Computed values

Formula  Symmetry  Case  Functional  Work function [eV]  measured
orthorhombic intermetallic YPd2Ga  Pnma, no. 62  (110) facet  DFT (r2SCAN)  4.05  -
rhombohedral As3Te4  R-3m, no. 166  (10-17) facet  DFT (LDA)  4.61  -
orthorhombic intermetallic SrMg2Pd  Cmcm, no. 63  (010) facet  DFT (r2SCAN)  2.48  -
hcp Sc  P63/mmc  (10-12) surface  DFT (r2SCAN)  3.18  Sc (P63/mmc): work function 3.5 eV
tetragonal intermetallic Sc4Mg3Cu  P4/mmm, no. 123  (110) facet  DFT (r2SCAN)  3.46  -
hexagonal tantalum nitride (Ta5N6)  P63/mcm, no. 193  (11-23) facet  DFT (r2SCAN)  3.82  -
trigonal scandium oxide (Sc2O)  P-3m1, no. 164  (11-20) facet  DFT (r2SCAN)  3.21  -
VCoAl  Cmcm  (001) surface  DFT (r2SCAN)  4.64  -
orthorhombic intermetallic Cu5Au6  Immm, no. 71  (123) facet  RPBE  4.76  -
ThPdGa5  P4/mmm  (100) surface  DFT (r2SCAN)  4.38  -
tetragonal zirconium germanide (Zr2Ge)  I4/mcm, no. 140  (112) facet  DFT (LDA)  3.76  -
monoclinic intermetallic MgAg6Al3  P21/m, no. 11  (10-4) facet  DFT (r2SCAN)  4.29  -
LaIn3  Pm-3m  (111) surface  DFT (r2SCAN)  3.63  -
Cr3C2  Pnma  (112) surface, no spin  DFT (PBEsol)  4.70  -
hexagonal intermetallic HfZr3  P63/mmc, no. 194  (0001) facet  DFT (r2SCAN)  4.29  -
orthorhombic intermetallic ScIrAl  Pnma, no. 62  (010) facet  DFT (r2SCAN)  4.03  -